Computed values

## GaAl3N4 (P-43m), neutral Ga-on-Al antisite, 32-atom cell, from the pure elements
PBEsol+D3(BJ) results
remark: doubtful: it includes the strain energy of another functional's geometry
ΔEf: 1.83 eV

## HgZrS₃(112̄0) surface (R3̄c), thickness t = 9.9 Å
PBEsol results
electron affinity (EA): 5.13 eV

## BaSrO2 (P4/mmm), (110) surface, 8.0 Å film
PBEsol results
average nearest-neighbour interatomic distance: 2.570 angstrom
height difference between the highest and lowest nuclei in the film: 5.553 angstrom
separation of the closest pair of atoms: 2.461 angstrom

## Ga₂SbBi(110) surface (I4̄2d), thickness t = 8.9 Å
PBE results
electron affinity (EA): 3.99 eV

## pyrite-type MgF₂
SevenNet-l3i5 (machine-learned potential) results
average volume per atom: 10.5 Å3/atom
experiment: MgF2 (P42/mnm): volume 10.87 Å³/atom (diffraction)

## NaSbSeTe (R3m), (11-20) surface, 4.2 Å film
HSE06@PBE results
calculated minimum direct band gap: 2.360 eV

## Sn (P6₃/mmc), neutral Snᵢ, 32 atoms per supercell
PBEsol results
maximum atomic displacement in the host lattice: 2.142 angstrom

## Pb2CGe (R3m), (11-20) surface, 8.2 Å film
PBEsol results
remark: doubtful: the cells may differ in a second way, such as a distortion that only some of them made, so their differences needn't come from the stated change
workfunction: 3.84 eV

## TaNb₂C₃ (P3̄m1)
PET-OMat-S (machine-learned potential) results
G_VRH: 165.3 GPa
Young's modulus E in the Hill approximation: 417.7 GPa
C11: 502.6 GPa
C12: 171.6 GPa
C13: 207.2 GPa
C33: 468.7 GPa

## chernovite-(Y) (YAsO₄), (110) face, thickness t = 10.0 Å
HSE06@PBE results
VBM depth below vacuum: 8.91 eV

## Si₃Ge₂Sn (P3m1), neutral Hᵢ, (0001) biaxial strain ε = +1% (indexed on the ordered crystal's axes), 24 atoms per cell
PBEsol results
remark: doubtful
net μ_spin per cell: 0.208 μ_B
largest on-site spin moment: 0.018 μ_B

## TeSe (P4/mmm)
WC results
calculated energy band gap: 0.00 eV
experiment: Se0.5Te0.5 (alloy, P3121): optical gap 0.75 eV (approximate, nominal composition, optical absorption)

## Ga2Al2N2AsP (P2)
PBE results
mass density: 4.239 g/cm3
average nearest-neighbour interatomic distance: 2.101 angstrom
length of lattice vector a: 5.043 angstrom
b lattice parameter: 5.026 angstrom
unit-cell parameter c: 5.060 angstrom
β angle of the conventional unit cell: 90.17 °

## Cs₂SiCl₃F₃ (Fmm2)
SevenNet-l3i5 (machine-learned potential) results
formation energy per atom: -2.38 eV/atom

## Cd₂SnO₄, (010) film, ca. 10 Å thick
PBE results
VBM depth below vacuum: 5.87 eV

## W₂MoGeSi₅ (I4mm), neutral V_{Si} (site 2 of 5), 36 atoms per supercell
PBEsol results
average outward breathing displacement of the defect's nearest neighbours: -0.034 angstrom
maximum atomic displacement in the host lattice: 0.146 angstrom

## GePb₂SiC₃Sn (P1)
PBEsol results
average volume per atom: 17.8 Å3/atom

## ordered Ga₀.₄Al₀.₆Sb (C2)
PBEsol results
calculated minimum direct band gap: 0.875 eV

## LiCoAs (P4/nmm), Ga_{Li}, 25% Ga doping
PBEsol results
length of lattice vector a: 3.790 angstrom
unit-cell parameter c: 5.817 angstrom
mean dopant–neighbour distance over the 9 closest atoms: 2.652 angstrom
atomic volume change ΔΩ/Ω0: 1.067 %

## Mg₃Se₂S(010) surface (Cmc2₁), thickness t = 10.8 Å
HSE06@PBE results
calculated minimum direct band gap: 3.728 eV

## coloradoite (HgTe), (110) face, thickness t = 9.3 Å
PBEsol results
VBM depth below vacuum: 4.88 eV
experiment: HgTe (F-43m): ionisation energy 5.5 eV (photoelectric threshold)

## Li2TaNbO6 (R-3), (11-20) surface, 7.8 Å film
HSE06@PBE results
remark: doubtful: the cell's symmetry or starting geometry may have kept it from a lower structure
calculated energy band gap: 4.60 eV

## LuN (Fm-3m), (001) surface, 4.7 Å film
HSE06@PBE results
calculated minimum direct band gap: 1.710 eV
experiment: bulk LuN (Fm-3m): smallest direct gap 1.6 eV (optical interband edge)

## rock-salt PbSe (Fm-3m), (110) surface, 11.0 Å film
rVV10 results
electron affinity (EA): 4.60 eV
experiment: PbSe (Fm-3m): electron affinity 4.2 eV